When NiVGe in I4/mmm is calculated with PBEsol, the energy of formation is -0.26 eV/atom.

When BiSbSTe2 in #8 is calculated with PBEsol, the energy of formation is 0.03 eV/atom.

When CoV2S6 in C2/m is calculated with r2SCAN+D3(BJ), the energy of formation is -0.83 eV/atom.

When CuAgB2Se4 in #82 is calculated with PET-MAD-S 1.6 (machine-learned potential), the energy of formation is -0.15 eV/atom.

When SrB2O3F2 in P31m is calculated with SevenNet-0 (machine-learned potential), the energy of formation is -2.97 eV/atom.

We ran HSE06 on TiNb2Ge in #63 and found that its energy of formation is -0.33 eV/atom.

We ran mBEEF on Cs2IrF6 in #225 (remark: doubtful: it includes the strain energy of another functional's geometry) and found that its energy of formation is -2.35 eV/atom.

We ran HSE06 on CoPd3 in P4/nmm (remark: doubtful: it includes the strain energy of another functional's geometry) and found that its energy of formation is -0.07 eV/atom.

When TiV5Cr2 in #139 is calculated with HSE06 (remark: doubtful: it includes the strain energy of another functional's geometry), the energy of formation is 0.33 eV/atom.

We ran LAK on Al4Te4BrClI2 in #1 (remark: doubtful: it includes the strain energy of another functional's geometry) and found that its energy of formation is -0.85 eV/atom.

We ran PBEsol on Sr2CuNiO3Se in P4/nmm and found that its energy of formation is -1.69 eV/atom.

We ran LDA on Mo2VReS8 in Imm2 (remark: doubtful: it includes the strain energy of another functional's geometry) and found that its energy of formation is -1.05 eV/atom.

When MnAs in #62 is calculated with PBEsol, the energy of formation is -0.33 eV/atom. Experimentally, MnAs (P63/mmc) has a formation enthalpy of -56.9 kJ/mol.

We ran r²SCAN on LiNbCoAl in #216 and found that its energy of formation is -0.33 eV/atom.

When TiNb2Ru4Al in R3m (R3m order with 25% unlike pairs) is calculated with PBEsol, the energy of formation is -0.55 eV/atom.

We ran r²SCAN on ZrTaCSn in P3m1 (P3m1 order with 17% unlike pairs) and found that its energy of formation is -0.65 eV/atom.

We ran TPSS on Sr2Mo3O8 in #12 and found that its energy of formation is -2.26 eV/atom.

We ran PBEsol on In7PBi4Sb2 in #160 and found that its energy of formation is 0.02 eV/atom.

When YMnSb2 in #129 is calculated with HSE06 (remark: doubtful: it includes the strain energy of another functional's geometry), the energy of formation is -0.68 eV/atom.

We ran MS1 on Ni3Ag6In2 in C2/m (remark: doubtful: it includes the strain energy of another functional's geometry) and found that its energy of formation is 0.11 eV/atom.

We ran HSE06 on ZrO2 in Pbcn and found that its energy of formation is -3.62 eV/atom. In the lab, ZrO2 (phase not stated) shows a formation enthalpy of -258.2 kcal/mol (298 K).

When Ti3Cr3CN5 in P3m1 is calculated with AM05 (remark: doubtful: it includes the strain energy of another functional's geometry), the energy of formation is -0.96 eV/atom.

We ran MACE-MPA-0 (machine-learned potential) on ZrSnTe4 in #44 (remark: doubtful: it includes the strain energy of another functional's geometry) and found that its energy of formation is -0.55 eV/atom.

When ZrNb3AlN5 in Imm2 is calculated with TM (remark: doubtful: it includes the strain energy of another functional's geometry), the energy of formation is -1.24 eV/atom.